PbPt6PdRu2 (I4/mmm, #139) | r2SCAN (remark: the magnetic order is undecided) | net magnetic moment: 0.14 μB/atom
Bi2HgCs6 (Fm-3m, #225) | PBE | net magnetic moment: 0.13 μB/atom
PdTaTe5 (Cmcm) | PBE | net magnetic moment: 0.00 μB/atom
Ti2Zr2O7 (P-1, #2) | r2SCAN | net magnetic moment: 0.00 μB/atom
GaMnLa2O6 (P2_1/c, #14) | r²SCAN+U (remark: the magnetic order is undecided) | net magnetic moment: 0.00 μB/atom
VNiF7 (P-1, #2) | r²SCAN+U | net magnetic moment: 0.00 μB/atom
Ir5Os7 (R-3, #148) | r2SCAN | net magnetic moment: 0.00 μB/atom
FeNiKF6 (P4_2/mmc, #131) | PBE | net magnetic moment: 0.00 μB/atom
Au3RbTe2 (P-3m1, #164) | r²SCAN+rVV10 | net magnetic moment: 0.00 μB/atom
Be3SrO4 (P-62c, #190) | PBE | net magnetic moment: 0.00 μB/atom
TiEuO3 (I4/mcm, #140) | HSE06 | net magnetic moment: 0.00 μB/atom; vs experiment: saturation moment per atom = 1.346 μB (perovskite, slightly tetragonal at low temperature, powder, SQUID magnetometry)
SmKO2 (R-3m, #166) | HSE06 (remark: 4f moments left out) | net magnetic moment: 0.00 μB/atom